Calculated properties

Compound & Symmetry & System & experimental value & Theory & Remark & Debye temperature from elastic constants [K] \\
\hline
Ba2FeSnO6 & Cmmm & - & - & PET-OMat-S (machine-learned potential) & doubtful & 478.8 \\
Te & Cmmm & - & Te (P3121): Debye temperature = 153 K (low-temperature value) & DFT (LDA) & - & 124.8 \\
B2AlN3 & Imm2 & - & - & SevenNet-l3i5 (machine-learned potential) & - & 1187 \\
Ta-Nb-Ru compound TaNbRu$_2$ & P4/mmm & - & - & DFT-PBE & - & 345.6 \\
C1 Si1 W2 & P4/mmm & using the Ta$_2$SiC cell parameters & - & DFT-PBE & - & 309.5 \\
indium aluminum oxide (InAlO$_3$) & R3c & - & - & DFT-PBEsol & - & 619.6 \\
Ni & Fm$\bar{3}$m & - & Debye temperature = 477 K (compiled low-temperature limit) & DFT (LDA) & - & 521.7 \\
MgHgS2 & P-4m2 & on the lattice of CdHgS2 & - & DFT-PBEsol & - & 223.1 \\
C5 Si4 Ti1 & I$\bar{4}$m2 & - & - & DFT-PBE & - & 852.1 \\
Al1 As4 In5 N2 & Pmm2 & - & - & SevenNet-l3i5 (machine-learned potential) & - & 227.1 \\
calcium aluminum hafnium oxide (CaAl$_2$HfO$_6$) & P4/mmm & - & - & DFT-PBE & - & 708.3 \\
L12 Ni$_3$Mn & - & - & - & DFT-PBEsol & - & 518.6 \\
As1 B5 P3 Sb1 & R3m & - & - & GFN1-xTB (tight binding) & - & 728.7 \\
indium aluminum nitride (In$_2$AlN$_3$) & P3m1 & - & - & DFT-PBEsol & - & 454.3 \\
Ge1 N4 Si1 Sn1 & Pm & - & - & PET-OMat-S+D3(BJ) (machine-learned potential) & - & 496.4 \\
NaNbO3 & R3c & - & - & MACE-MPA-0 (machine-learned potential) & - & 436.7 \\
Cu & Fm$\bar{3}$m & - & Debye temperature = 344 K (calorimetric, limit T to 0 K) & MACE-MPA-0 (machine-learned potential) & - & 333.5 \\
CuO & P42/mmc & - & CuO (C2/c): Debye temperature = 390 K (calorimetric, low-temperature heat capacity) & RPBE & - & 288.4 \\
VWN2 & P-3m1 & - & - & DFT-PBEsol & - & 716.9 \\
N2 O1 Ti2 & I4/mmm & - & - & DFT (r2SCAN) & - & 522.8 \\
face-centered cubic Mg & - & - & Mg (P63/mmc): Debye temperature = 400 K (low-temperature value) & EAM (force field) & - & 376.0 \\
Cr-Ga compound Cr$_2$Ga & I4/mmm & - & - & DFT-PBEsol & - & 529.7 \\
fcc Co & - & - & Debye temperature = 410 K (cubic) & PET-OMat-S (machine-learned potential) & - & 491.5 \\
MgGeN2 & R-3m & - & - & DFT-PBEsol & - & 819.9 \\